Computed values

Q: What does PET-OMat-S (machine-learned potential) give for monoclinic ordered Sc$_{2}$Hf$_{0.5}$Zr$_{0.5}$N$_{2}$ [C2/m]?
A: The cell volume per atom is 14.2 Å³ per atom.

Q: What does HSE06 hybrid DFT give for cubic La$_{3}$ScS$_{4}$ [Pm-3m]?
A: The cell volume per atom is 23.6 Å³ per atom.

Task: estimate the BEEF-vdW result for tetragonal CaAg$_{5}$Ga [I-4m2].
Answer: cell volume per atom 20.6 Å³ per atom

Task: estimate the DFT-LDA result for orthorhombic F [Cmce] (pressurized to 1 GPa).
Answer: cell volume per atom 10.6 Å³ per atom

Q: What does PET-OMat-S+D3(BJ) (machine-learned potential) give for orthorhombic Zn$_{3}$Hg$_{3}$SeTe$_{5}$ [Pmm2]?
A: The cell volume per atom is 30.6 Å³ per atom.

Task: estimate the HSE06 hybrid DFT result for tetragonal HfPt [P4/nmm].
Answer: cell volume per atom 18.9 Å³ per atom
In experiments on HfPt (Pm-3m), the volume is 16.85 Å³/atom (diffraction).

Task: estimate the PET-OMat-S+D3(BJ) (machine-learned potential) result for Sn5C3 [I-42m].
Answer: cell volume per atom 20.0 Å³ per atom

Q: What does r2SCAN meta-GGA give for orthorhombic TaMoPt$_{2}$Al$_{4}$ [Pmmm]?
A: The cell volume per atom is 15.2 Å³ per atom.

Q: What does r2SCAN+rVV10 give for NaBaAgVSe4 [I-4]?
A: The cell volume per atom is 26.9 Å³ per atom.

Q: What does r2SCAN+rVV10 give for orthorhombic Si [Pbam]?
A: The cell volume per atom is 20.8 Å³ per atom.
In the lab, Si (Fd-3m) shows a volume of 20.02 Å³/atom (300 K, diffraction).

Q: What does BEEF-vdW give for monoclinic GaSeCl [P2$_{1}$/m]?
A: The cell volume per atom is 30.3 Å³ per atom.

Q: What does mBEEF give for HgPbSe2 [P-4m2] (+2% biaxial strain in the (110) plane)?
A: The cell volume per atom is 34.9 Å³ per atom.